First-principles data

Formula	Space group	Case	Theory	Remark	Result	measured
V₂ZnK₂O₇	P4̄2₁m	temperature: 300	HSE06	-	maximum directional lattice thermal conductivity κ_lat at T = 300 K (BTE with HSE06 force constants) 1.11 W/m-K; direction-averaged LTC in the isotopically pure limit at 300 K (phonon BTE at the HSE06 level) 0.94 W/m-K; four-phonon scattering rate normalized to the total rate for heat-carrying phonons at 300 K (BTE at the HSE06 level) 26.5 %; thermal-conductivity-weighted median phonon mean free path at 300 K from HSE06 BTE calculations 8.3 nm; a-axis lattice thermal conductivity at 300 K (BTE, HSE06) 1.11 W/m-K; κ_ph,b (300 K, HSE06 BTE) 1.11 W/m-K	-
Ga₂BaLiNaO₂N₂	P2/m	temperature: 300	HSE06	-	maximum directional lattice thermal conductivity κ_lat at T = 300 K (BTE with HSE06 force constants) 9.25 W/m-K; direction-averaged LTC in the isotopically pure limit at 300 K (phonon BTE at the HSE06 level) 5.37 W/m-K; four-phonon scattering rate normalized to the total rate for heat-carrying phonons at 300 K (BTE at the HSE06 level) 6.0 %; thermal-conductivity-weighted median phonon mean free path at 300 K from HSE06 BTE calculations 24.7 nm; a-axis lattice thermal conductivity at 300 K (BTE, HSE06) 3.45 W/m-K; κ_ph,b (300 K, HSE06 BTE) 9.25 W/m-K	-
Ga₃InO₆	Cm	-	HSE06	-	maximum directional lattice thermal conductivity κ_lat at T = 300 K (BTE with HSE06 force constants) 4.29 W/m-K	-
kyanite-type Al₂GeO₅	-	temperature: 300	HSE06	-	maximum directional lattice thermal conductivity κ_lat at T = 300 K (BTE with HSE06 force constants) 23.31 W/m-K; direction-averaged LTC in the isotopically pure limit at 300 K (phonon BTE at the HSE06 level) 21.07 W/m-K; four-phonon scattering rate normalized to the total rate for heat-carrying phonons at 300 K (BTE at the HSE06 level) 1.7 %; thermal-conductivity-weighted median phonon mean free path at 300 K from HSE06 BTE calculations 118.3 nm; a-axis lattice thermal conductivity at 300 K (BTE, HSE06) 18.73 W/m-K; κ_ph,b (300 K, HSE06 BTE) 21.79 W/m-K	-
Be₇O₆S	R3	temperature: 300	HSE06	-	maximum directional lattice thermal conductivity κ_lat at T = 300 K (BTE with HSE06 force constants) 69.76 W/m-K; direction-averaged LTC in the isotopically pure limit at 300 K (phonon BTE at the HSE06 level) 66.24 W/m-K; four-phonon scattering rate normalized to the total rate for heat-carrying phonons at 300 K (BTE at the HSE06 level) 3.3 %; thermal-conductivity-weighted median phonon mean free path at 300 K from HSE06 BTE calculations 72.2 nm; a-axis lattice thermal conductivity at 300 K (BTE, HSE06) 63.40 W/m-K; κ_ph,b (300 K, HSE06 BTE) 63.40 W/m-K	-
spinel Mg₂GeO₄	-	temperature: 300	HSE06	-	maximum directional lattice thermal conductivity κ_lat at T = 300 K (BTE with HSE06 force constants) 31.35 W/m-K; direction-averaged LTC in the isotopically pure limit at 300 K (phonon BTE at the HSE06 level) 32.66 W/m-K; four-phonon scattering rate normalized to the total rate for heat-carrying phonons at 300 K (BTE at the HSE06 level) 2.5 %; thermal-conductivity-weighted median phonon mean free path at 300 K from HSE06 BTE calculations 116.0 nm; a-axis lattice thermal conductivity at 300 K (BTE, HSE06) 31.35 W/m-K; κ_ph,b (300 K, HSE06 BTE) 31.35 W/m-K	-
zinc-blende InAs	F-43m	temperature: 300	HSE06	-	maximum directional lattice thermal conductivity κ_lat at T = 300 K (BTE with HSE06 force constants) 27.98 W/m-K; direction-averaged LTC in the isotopically pure limit at 300 K (phonon BTE at the HSE06 level) 28.04 W/m-K; four-phonon scattering rate normalized to the total rate for heat-carrying phonons at 300 K (BTE at the HSE06 level) 18.0 %; thermal-conductivity-weighted median phonon mean free path at 300 K from HSE06 BTE calculations 445.9 nm; a-axis lattice thermal conductivity at 300 K (BTE, HSE06) 27.98 W/m-K; κ_ph,b (300 K, HSE06 BTE) 27.98 W/m-K	thermal conductivity 30 W/(m K) (300 K)
Be₅Te₄Se	R3m	temperature: 300	HSE06	-	maximum directional lattice thermal conductivity κ_lat at T = 300 K (BTE with HSE06 force constants) 55.46 W/m-K; direction-averaged LTC in the isotopically pure limit at 300 K (phonon BTE at the HSE06 level) 75.33 W/m-K; four-phonon scattering rate normalized to the total rate for heat-carrying phonons at 300 K (BTE at the HSE06 level) 7.9 %; thermal-conductivity-weighted median phonon mean free path at 300 K from HSE06 BTE calculations 147.0 nm; a-axis lattice thermal conductivity at 300 K (BTE, HSE06) 55.46 W/m-K; κ_ph,b (300 K, HSE06 BTE) 55.46 W/m-K	-
R-Nb₂O₅	-	temperature: 300	HSE06	-	maximum directional lattice thermal conductivity κ_lat at T = 300 K (BTE with HSE06 force constants) 11.96 W/m-K; direction-averaged LTC in the isotopically pure limit at 300 K (phonon BTE at the HSE06 level) 10.23 W/m-K; four-phonon scattering rate normalized to the total rate for heat-carrying phonons at 300 K (BTE at the HSE06 level) 8.0 %; thermal-conductivity-weighted median phonon mean free path at 300 K from HSE06 BTE calculations 28.0 nm; a-axis lattice thermal conductivity at 300 K (BTE, HSE06) 8.07 W/m-K; κ_ph,b (300 K, HSE06 BTE) 11.96 W/m-K	Nb2O5 (amorphous): thermal conductivity 1.1 W/(m K) (film, 298 K, after heating to 500 C, picosecond thermoreflectance)
Mo₂O₃	P6₃22	temperature: 300	HSE06	without scattering by electrons or spins, k-mesh untested	maximum directional lattice thermal conductivity κ_lat at T = 300 K (BTE with HSE06 force constants) 20.90 W/m-K; direction-averaged LTC in the isotopically pure limit at 300 K (phonon BTE at the HSE06 level) 11.48 W/m-K; a-axis lattice thermal conductivity at 300 K (BTE, HSE06) 5.99 W/m-K; κ_ph,b (300 K, HSE06 BTE) 5.99 W/m-K; phonon thermal conductivity along c at 300 K from Boltzmann transport calculations with the HSE06 hybrid functional 20.90 W/m-K	-
Ge₃SiO₈	Cmmm	temperature: 300	HSE06	-	maximum directional lattice thermal conductivity κ_lat at T = 300 K (BTE with HSE06 force constants) 48.08 W/m-K; direction-averaged LTC in the isotopically pure limit at 300 K (phonon BTE at the HSE06 level) 41.57 W/m-K; four-phonon scattering rate normalized to the total rate for heat-carrying phonons at 300 K (BTE at the HSE06 level) 2.2 %; thermal-conductivity-weighted median phonon mean free path at 300 K from HSE06 BTE calculations 71.2 nm; a-axis lattice thermal conductivity at 300 K (BTE, HSE06) 37.22 W/m-K; κ_ph,b (300 K, HSE06 BTE) 33.98 W/m-K	-
In₄BaSe₇	Pmn2₁	temperature: 300	HSE06	-	maximum directional lattice thermal conductivity κ_lat at T = 300 K (BTE with HSE06 force constants) 0.75 W/m-K; direction-averaged LTC in the isotopically pure limit at 300 K (phonon BTE at the HSE06 level) 0.56 W/m-K; four-phonon scattering rate normalized to the total rate for heat-carrying phonons at 300 K (BTE at the HSE06 level) 17.9 %; thermal-conductivity-weighted median phonon mean free path at 300 K from HSE06 BTE calculations 17.7 nm; a-axis lattice thermal conductivity at 300 K (BTE, HSE06) 0.39 W/m-K; κ_ph,b (300 K, HSE06 BTE) 0.75 W/m-K	-
Sn₂ZrO₆	Pca2₁	-	HSE06	-	maximum directional lattice thermal conductivity κ_lat at T = 300 K (BTE with HSE06 force constants) 14.17 W/m-K	-
AuSbS₂	C2/c	temperature: 300	HSE06	-	maximum directional lattice thermal conductivity κ_lat at T = 300 K (BTE with HSE06 force constants) 1.07 W/m-K; direction-averaged LTC in the isotopically pure limit at 300 K (phonon BTE at the HSE06 level) 0.66 W/m-K; four-phonon scattering rate normalized to the total rate for heat-carrying phonons at 300 K (BTE at the HSE06 level) 18.0 %; thermal-conductivity-weighted median phonon mean free path at 300 K from HSE06 BTE calculations 8.5 nm; a-axis lattice thermal conductivity at 300 K (BTE, HSE06) 0.78 W/m-K; κ_ph,b (300 K, HSE06 BTE) 0.49 W/m-K	-
Co₆CaO₁₂	P1̄	temperature: 300	HSE06	without scattering by spins	maximum directional lattice thermal conductivity κ_lat at T = 300 K (BTE with HSE06 force constants) 46.89 W/m-K; direction-averaged LTC in the isotopically pure limit at 300 K (phonon BTE at the HSE06 level) 30.71 W/m-K; a-axis lattice thermal conductivity at 300 K (BTE, HSE06) 46.65 W/m-K; κ_ph,b (300 K, HSE06 BTE) 42.09 W/m-K; phonon thermal conductivity along c at 300 K from Boltzmann transport calculations with the HSE06 hybrid functional 17.97 W/m-K	-
Ga₂BeO₄	R3̄	-	HSE06	-	maximum directional lattice thermal conductivity κ_lat at T = 300 K (BTE with HSE06 force constants) 21.67 W/m-K	-